Relaxed structures from a DFT study of ZnO (P63mc) with Pb on 2.78% of the Zn sites (1.2×10²¹ cm⁻³); periodic array of neutral dopants, at the undoped r2SCAN lattice

They can include metastable forms, forms that only their symmetry keeps from distorting, and reference structures, such as a clean host or a free molecule. Many lattices were held, and may come from another functional.

A doped cell (36 O, 1 Pb and 35 Zn atoms), relaxed in r2SCAN on the undoped crystal's lattice:
72
Lattice="9.7064 0 0 4.8532 8.406 0 0 0 10.4233" pbc="T T T"
Zn 3.236 1.867 0.006
Pb 12.945 7.473 0.157
O 3.236 1.867 1.979
O 6.486 1.86 1.971
O 9.693 1.86 1.971
O 4.854 4.685 1.971
O 8.089 4.669 1.969
O 11.324 4.685 1.971
O 6.458 7.463 1.971
O 9.72 7.463 1.971
Zn 1.614 0.931 2.593
Zn 4.858 0.931 2.593
Zn 3.236 3.74 2.593
Zn 6.472 3.736 2.59
Zn 9.706 3.735 2.59
Zn 8.089 6.537 2.59
O 12.942 7.471 2.59
Zn 8.089 1.01 2.738
Zn 4.92 6.499 2.738
Zn 11.257 6.498 2.738
O 1.627 0.938 4.564
O 4.845 0.938 4.565
O 3.236 3.725 4.564
O 6.476 3.737 4.558
O 9.704 3.737 4.559
O 8.09 6.534 4.558
O 8.089 1.003 4.703
O 4.914 6.503 4.703
O 11.264 6.502 4.703
Zn 12.942 7.471 5.102
Zn 3.236 1.867 5.216
Zn 6.431 1.892 5.227
Zn 9.748 1.891 5.226
Zn 4.854 4.622 5.226
Zn 11.324 4.623 5.227
Zn 8.09 4.67 5.195
Zn 6.513 7.494 5.226
Zn 9.666 7.495 5.227
O 12.943 7.471 7.143
O 3.236 1.867 7.192
O 6.435 1.883 7.188
O 9.743 1.883 7.187
O 4.849 4.629 7.187
O 11.33 4.631 7.189
O 8.09 4.67 7.173
O 6.504 7.495 7.188
O 9.676 7.496 7.189
Zn 8.089 0.951 7.689
Zn 4.869 6.528 7.688
Zn 11.31 6.529 7.69
Zn 1.625 0.937 7.835
Zn 4.846 0.938 7.835
Zn 3.236 3.726 7.835
Zn 6.48 3.741 7.822
Zn 9.699 3.74 7.822
Zn 8.09 6.528 7.822
O 8.089 1.136 9.65
O 5.03 6.436 9.65
O 11.153 6.439 9.652
O 1.617 0.933 9.816
O 4.854 0.934 9.816
O 3.235 3.736 9.816
O 6.482 3.741 9.793
O 9.697 3.741 9.793
O 8.09 6.527 9.793
Zn 6.46 1.9 10.413
Zn 9.718 1.9 10.413
Zn 4.876 4.643 10.414
Zn 11.302 4.645 10.413
Zn 8.089 4.67 10.415
Zn 6.506 7.464 10.413
Zn 9.675 7.465 10.414
